Calculated properties

Calculations on KCN5O2 [Cc, No. 9] (-0.5% (001) biaxial strain) with r2SCAN yield a volume of 14 Å³/atom.
Calculations on HfVO4 [C2/m, No. 12] (+2.4% (001) biaxial strain) with PBEsol+DMFT yield a largest lasting moment of a d shell in the paramagnet of 1.016 μB and a largest instantaneous moment of a d shell of 1.571 μB.
With BLYP, we obtain for Pd2BiTe [P-6m2, No. 187] a density of states within about 0.2 eV of the Fermi level of 0.504 states/eV per atom and a mean Fermi velocity of 5.945 10⁵ m/s.
With HSE06@PBE, we obtain for Mg2SnSiN4 [I-4, No. 82] a computed band gap of 3.4 eV.
Calculations on Ba3Ca3CdAu4 [Cm] with WC (remark: doubtful: it includes the strain energy of another functional's geometry) yield a formation energy of -0.6 eV/atom.
Calculations on MnB2 [Pmmn, No. 59] with PBEsol yield a density of states within about 0.2 eV of the Fermi level of 0.530 states/eV per atom, a spin polarisation near the Fermi level of -8.46 % and a largest spin moment on one atom of 0.245 μB. In experiments on MnB2 (P6/mmm), the ordered moment is 2.6 μB (powder, for Mn, neutron diffraction).
Calculations on Li4H16PN3C4O12 [P1, No. 1] with MACE-MPA-0+D3(BJ) (machine-learned potential) (remark: doubtful: it relaxed to a cell whose proportions differ from the given one's by over 8%) yield a formation energy of -0.9 eV/atom.
Calculations on Mn3Co4Ga [P4/mmm, No. 123] with SOGGA yield a computed band gap of 0.0 eV.
Calculations on CrNiF6 [R-3, No. 148] ((0001) biaxial strain, ε∥ = -3%, ε⊥ = 0) with HSE06 yield a computed smallest direct gap of 2.752 eV, a largest spin moment on one atom of 1.810 μB, an energy relative to the unstrained cell of 4.150 meV/atom and a mean in-plane stress, positive in tension of -1.945 GPa.
With MACE-MPA-0 (machine-learned potential), we obtain for RuPd4CoSi3 [Amm2] a volume of 14 Å³/atom.
With PBEsol, we obtain for Co2Pt5Ni3 [C2/m] (-0.8% biaxial strain in the (001) plane) a computed band gap of 0.0 eV.
With r2SCAN+D3(BJ), we obtain for ZrNbS4 [P2/m, No. 10] a formation energy of -1.5 eV/atom.
Calculations on Cd4LaZn [Pmma, No. 51] with PET-OMAD-S (machine-learned potential) yield a bulk modulus of 60 GPa.
With r2SCAN+D3(BJ), we obtain for MgGa2Te4 [I422, No. 97] (under 6 GPa pressure) a density of states within about 0.2 eV of the Fermi level of 0.060 states/eV per atom.
With r2SCAN+rVV10, we obtain for MoSn2S4Se2 [C2/m, No. 12] (-1% (001) biaxial strain) a magnetic moment of 0.2 μB/atom.
With r2SCAN, we obtain for Nb2TiMo [P4/mmm] (+0.5% uniaxial strain along [001]) a mean transverse strain of -0.152 %.